With PET-OMAD-S+D3(BJ) (machine-learned potential), we obtain for monoclinic AlGa$_{3}$S$_{4}$Cl$_{4}$ (Cm, no. 8) an atomic volume of 22.1 A^3/atom.

With SCAN+rVV10, we obtain for tetragonal NbAu$_{2}$Co (P4/mmm, no. 123) (with the lattice vectors of NbIr$_{2}$Co) a net magnetization of 0.51 μB/atom.

With PET-MAD-S 1.6 (machine-learned potential), we obtain for Rb2NbI6 (Fm-3m) a bulk modulus B$_{0}$ of 12 GPa.

With HSE06, we obtain for scheelite-type KTcO$_{4}$ (I4$_{1}$/a, no. 88) (under biaxial strain of -1.6% in the (001) plane) a theoretical band gap E$_{g}$ of 4.79 eV.

Calculations on rhombohedral MgMn$_{4}$S$_{3}$Se$_{2}$ (R3m, no. 160) with HSE06 (remark: not the ground state) yield a net magnetization of 2.00 μB/atom.

In the lab, TaS2 (P63/mmc) shows a formation enthalpy of -354 kJ/mol (powder, Kubaschewski's thermochemical tables). With MACE-MPA-0 (machine-learned potential), we obtain for tetragonal TaS$_{2}$ (P4$_{2}$/mnm, no. 136) (remark: doubtful: it includes the strain energy of another functional's geometry) a formation energy per atom of -0.88 eV atom⁻¹.

With SCAN+rVV10, we obtain for LiZrIrSi (F-43m) an atomic volume of 14.5 A^3/atom.

Calculations on tetragonal Pu$_{3}$Sn (P4mm, no. 99) (under biaxial strain of +1% in the (100) plane) with PBEsol yield a net magnetization of 0.00 μB/atom.

Calculations on triclinic Li$_{4}$Ga$_{2}$Al$_{2}$Se$_{3}$S$_{5}$ (P1, no. 1) with r2SCAN yield a harmonic average of the effective mass of holes over crystal directions of 0.692 m_e.

Calculations on trigonal Sc$_{2}$GeS (P3m1, no. 156) with OFR2 yield an atomic volume of 19.1 A^3/atom.

With r2SCAN, we obtain for monoclinic AsSb (C2/m, no. 12) a mean density of states in a window of roughly ±0.2 eV centred on E$_{F}$ of 0.085 states/eV per atom, a G$_{Hill}$ of 22.25 GPa, a Hill-averaged Young's modulus of 54.93 GPa, a ν$_{VRH}$ of 0.234, a longitudinal acoustic velocity (polycrystalline average) of 3.265 km s⁻¹ and a transverse acoustic velocity v$_{T}$ in polycrystalline form of 1.923 km s⁻¹.

With r2SCAN, we obtain for tetragonal SeO$_{2}$Br$_{2}$ (P4/mmm, no. 123) (with the lattice vectors of TeO$_{2}$Br$_{2}$) a mean density of states in a window of roughly ±0.2 eV centred on E$_{F}$ of 0.690 states/eV per atom.

Calculations on Cd3HgSeS3 (Amm2) with MACE-MPA-0 (machine-learned potential) yield an atomic volume of 27.4 A^3/atom.

Calculations on hexagonal U$_{2}$NiZnSn$_{2}$ (P-6m2, no. 187) with PBEsol yield a lattice constant a of 4.825 Å, a lattice constant c of 5.722 Å, a mass per unit volume of 12.05 g/cm³ and a mean nearest-neighbour (NN) spacing of 2.748 Å.

With r2SCAN, we obtain for PtMo2Si2 (C2/m) a mean Pt-site bond distance (CN = 4) of 2.387 Å.

Calculations on tetragonal In$_{4}$NP$_{2}$As (P-4m2, no. 115) (Pmm2-ordered, unlike-pair fraction 57%) with r2SCAN yield a mass per unit volume of 5.412 g/cm³ and a mean nearest-neighbour (NN) spacing of 2.444 Å.

Calculations on tetragonal U$_{2}$Rh$_{2}$Ga (P4/mbm, no. 127) with PBEsol yield an atomic volume of 18.7 A^3/atom.

Calculations on tetragonal CoNb$_{6}$ (I4/mmm, no. 139) (+1.5% uniaxial deformation along [001], cell otherwise fixed) with TASK yield a theoretical band gap E$_{g}$ of 0.00 eV.

Calculations on trigonal BaYCu$_{2}$Ge$_{2}$ (P-3m1, no. 164) with PBEsol yield a formation energy per atom of -0.58 eV atom⁻¹.

With r2SCAN, we obtain for monoclinic Pb$_{2}$CuWO$_{6}$ (C2/m, no. 12) (remark: doubtful) a harmonic average of the effective mass of holes over crystal directions of 0.669 m_e.

With PBEsol, we obtain for tetragonal FeCo$_{3}$Zn$_{4}$ (P4/mmm, no. 123) (with the lattice vectors of FeCo$_{3}$Al$_{4}$) a mean nearest-neighbour (NN) spacing of 2.434 Å and a mean Zn-site bond distance (CN = 8) of 2.449 Å.

With HSE06, we obtain for BiKF₆ (R-3) a theoretical band gap E$_{g}$ of 5.48 eV.

With PET-OMat-S (machine-learned potential), we obtain for rhombohedral Pb$_{3}$Ge$_{3}$Si$_{2}$ (R3m, no. 160) a formation energy per atom of 0.24 eV atom⁻¹.

Calculations on orthorhombic Ba$_{3}$Al$_{2}$GeSi (Imm2, no. 44) with optPBE-vdW yield a mean density of states in a window of roughly ±0.4 eV centred on E$_{F}$ of 0.491 states/eV per atom.

Calculations on monoclinic C$_{2}$H$_{6}$Cd (P2$_{1}$/c, no. 14) (under 4 GPa pressure) with SCAN0 yield a theoretical minimum direct energy gap of 5.903 eV.

In the lab, Bi2Te3 (R-3m) shows a volume of 33.95 Å³/atom (diffraction). Calculations on tellurobismuthite (Bi$_{2}$Te$_{3}$) with PET-MAD-S 1.6+D3(BJ) (machine-learned potential) yield an atomic volume of 35.0 A^3/atom.

With r2SCAN, we obtain for tetragonal MgAu$_{2}$SnS$_{4}$ (I-42m, no. 121) an atomic volume of 23.4 A^3/atom.

With r2SCAN, we obtain for orthorhombic Cd$_{2}$Pb$_{3}$Sn$_{3}$S$_{8}$ (Pmm2, no. 25) an atomic volume of 24.4 A^3/atom.

Calculations on monoclinic MgAg$_{5}$ (C2/m, no. 12) with SevenNet-0 (machine-learned potential) yield a bulk modulus B$_{0}$ of 82 GPa.

With r2SCAN, we obtain for tetragonal Pb$_{2}$HfTiO$_{6}$ (P4/mmm, no. 123) (P4/mmm-ordered, unlike-pair fraction 33%) an atomic volume of 13.2 A^3/atom.

With MACE-MPA-0 (machine-learned potential), we obtain for IrPtCuAl6 (P4mm) (remark: without LO-TO splitting) a highest Γ-point phonon frequency of 341 cm⁻¹.

With PBEsol, we obtain for monoclinic Mg$_{2}$Co$_{2}$Ga$_{3}$ (C2/m, no. 12) an atomic volume of 15.2 A^3/atom.